First-principles data

orthorhombic Sn3S (Pmm2, No. 25) ((001) plane strained biaxially by +1%) was studied in PBEsol, where its volume equals 26.3 Å³/atom.
Within LDA, FeIr2 (C2/m) (spins parallel) (remark: doubtful) is found to have a volume of 12.7 Å³/atom.
InAlO3 (R3c) was studied in PBEsol, where its volume equals 10.2 Å³/atom.
Within MACE-MPA-0 (machine-learned potential), Cs2KHTe2O8 (C2/m) is found to have a volume of 21.3 Å³/atom.
As measured, Sb2Te3 (R-3m) has a volume of 31.24 Å³/atom (diffraction). Within B1WC, rhombohedral diantimony tritelluride (R-3c, No. 167) is found to have a volume of 34.3 Å³/atom.
Within HSE06, hexagonal LaZnGe (P6_3/mmc, No. 194) is found to have a volume of 23.2 Å³/atom.
Within WC, tetragonal Pb3Sc2O6 (I4/mmm, No. 139) is found to have a volume of 15.3 Å³/atom.
monoclinic ordered C2Se0.5S2.5 (Pc, No. 7) (pressure: 2 GPa) was studied in rVV10, where its volume equals 17.7 Å³/atom.